Computed values

cubic AlAs / GW (G0W0@PBE) / calculated minimum direct energy gap 2.760 eV; vs expt.: smallest direct gap 3.1 eV (zincblende, low temperature)
TaAgO₃ (#167), uniaxially strained by -1.5% along [0001] / revTPSS / cell volume per atom 12.1 Å³ per atom; vs expt.: unstrained TaAgO3 (R3c): volume 12.10 Å³/atom (diffraction)